MgSc2Ir [P4/mmm] ((110) plane strained biaxially by +0.5%) was studied in PET-OMAD-S (machine-learned potential), where its atomic volume equals 20 Å^3/atom.

Within SevenNet-0 (machine-learned potential), ilmenite NiTiO3 is found to have an atomic volume of 10 Å^3/atom. As measured, it has a volume of 10.11 Å³/atom (diffraction).

Sr3Cr2O8 [R-3m] (+1.5% uniaxial deformation along [0001]) was studied in MACE-MPA-0 (machine-learned potential), where its atomic volume equals 15 Å^3/atom. Experimentally, unstrained Sr3Cr2O8 (R-3m) has a volume of 13.89 Å³/atom (diffraction).

V2Sn [I4/mmm] ((001) plane strained biaxially by +1.5%) was studied in r²SCAN, where its atomic volume equals 16 Å^3/atom.

In5GaP2As4 [P4mm] (at p = 4.5 GPa) was studied in PBEsol, where its atomic volume equals 20 Å^3/atom.

C10H9BrClNO2 [P2_1] (at p = 4 GPa) was studied in rVV10, where its atomic volume equals 9 Å^3/atom. As measured, C10H9BrClNO2 (P21) at ambient pressure has a volume of 10.69 Å³/atom (110 K, diffraction).

CrSe [P63/mmc] was studied in MACE-MPA-0 (machine-learned potential), where its atomic volume equals 19 Å^3/atom. Experiment gives it a volume of 17.69 Å³/atom (diffraction).

Within PET-MAD-S 1.6 (machine-learned potential), Sr2RuS4 [I4/mmm] is found to have an atomic volume of 23 Å^3/atom.